formula; symmetry; system; measured; method; remark; result
Mg2AlNbO6; R3; -; -; r²SCAN; doubtful; electron band mass 3.55 m_e
Si5Ge; P3m1; -; -; LDA; -; atomic volume 19.9 Å^3/atom
Ag5InO4; P2/m; -; -; GGA-PBEsol; -; atomic volume 13.6 Å^3/atom
delta-AuSn; P63/mmc; -; a = 4.323, c = 5.523 Å (NiAs (B8) type, powder, X-ray diffraction), density = 11.74 g/cm³ (δ, NiAs type); GGA-PBEsol; -; "cell length a 4.336 Å; c-axis lattice parameter 5.540 Å; density 11.62 g/cm³; average nearest-neighbor distance ⟨dNN⟩ 2.816 Å"
Si4C3Ge; I-42m; -0.5% uniaxial strain along [110]; -; vdW-DF3-opt2; doubtful: the gap is so narrow that the bands may be crossed or inverted; computed band gap Eg 0.11 eV
Ni4PdPt3; I4/mmm; -; -; EAM (force field); -; "modulus of rigidity (Hill average) 56.80 GPa; Hill Young's modulus EH 156.3 GPa; elastic stiffness coefficient c11 294.2 GPa; elastic stiffness coefficient c12 148.3 GPa; elastic stiffness coefficient c13 191.1 GPa; elastic stiffness coefficient c33 236.1 GPa"
SnGeO2; P4mm; -4.5% biaxial strain in the (001) plane, other dimensions held; -; HSE; -; computed band gap Eg 0.54 eV
V4Ir6AlIn; I4/mmm; -; -; mBEEF; -; DOS near EF (about ±0.4 eV) 0.785 states/eV per atom
MgTiAuPt; F-43m; -; -; r2SCAN+SOC; -; atomic volume 16.3 Å^3/atom
Pt5ZnAl2; Cmmm; -; -; GGA-PBEsol; -; "lowest Γ-point phonon frequency excluding acoustic modes (imaginary reported as negative) 40.53 cm^-1; total EPC strength λ 0.163; electron mean free path at 300 K 18.48 nm"
BaScSn; P4/nmm; -; -; SevenNet-l3i5 (machine-learned potential); doubtful: it relaxed to a cell whose proportions differ from the given one's by over 8%; lowest Γ-point phonon frequency excluding acoustic modes (imaginary reported as negative) 52.15 cm^-1
ZnAlAsSe; R3m; -1% biaxial strain in the (0001) plane; -; evGW0@PBEsol; -; computed band gap Eg 2.57 eV
macedonite (PbTiO3); -; -; electronic permittivity = 7 (300 K), refractive index = 2.668 (ceramic, at 633 nm, 300 K, ellipsometry); LDA; -; "orientationally averaged electronic relative permittivity εr,∞ 6.574; mean long-wavelength refractive index 2.564; signed birefringence (nε − nω) -0.094"
chalcopyrite CdGeAs2; -; -; band gap = 0.53 eV (0 K); optB86b-vdW; -; computed band gap Eg 0.00 eV
CsRbLi2Hg2Te4; Cmm2; -; -; PBEsol+D3(BJ); doubtful: it includes the strain energy of another functional's geometry; enthalpy of formation -0.65 eV atom⁻¹
Rb2NaZnF6; Fm-3m; on the lattice of K2NaZnF6; -; GGA-PBEsol; without LO-TO splitting; highest Γ-point phonon frequency 468 cm^-1